Simulation summary

1. Sr2TiMoO6 (I4/m), +1% (110) biaxial strain: GGA-PBEsol mean atomic volume 12.2 Å^3/atom
2. CrHI (P63/mmc): SevenNet-0 (machine-learned potential) mean atomic volume 21.3 Å^3/atom
3. SnSSe, two-dimensional crystal, +1.6% in-plane biaxial strain: GGA-PBE (remark: doubtful) E_vac − E_VBM 6.76 eV
4. ZrSnSe4 (P-3m1), +2.4% (0001) biaxial strain: PBE+D3(BJ) (remark: doubtful: the gap is so narrow that the bands may be inverted) directional harmonic mean hole mass ⟨1/mh*⟩⁻¹ 0.414 mₑ
5. Sn3N4 (I-43d): GGA-PBE (remark: doubtful) directional harmonic mean hole mass ⟨1/mh*⟩⁻¹ 2.110 mₑ
6. Mg2Cu (P6222), -2% [1-100] uniaxial strain: r2SCAN meta-GGA mean atomic volume 17.5 Å^3/atom [measured: unstrained Mg2Cu (Fddd): volume = 18.22 Å³/atom (diffraction)]
7. TiCr3Al2C2 (P3m1), +3% [11-20] uniaxial strain: GGA-PBEsol electronic density of states near the Fermi level (within about 0.2 eV) 0.617 states/eV per atom, total energy per atom referenced to zero strain 9.371 meV per atom, σ_uniaxial (tensile > 0) 8.634 GPa
8. TaNbN2 (P-6m2), -3.6% biaxial strain in the (0001) plane: GGA-PBEsol a-axis length 2.822 angstrom, lattice parameter c 5.812 angstrom, volumetric mass density 12.50 g/cc, mean distance to the closest neighbouring atom 2.183 angstrom, minimum distance from Ta to its nearest neighbors 2.182 angstrom, maximum first-shell Ta–neighbour separation r_max 2.182 angstrom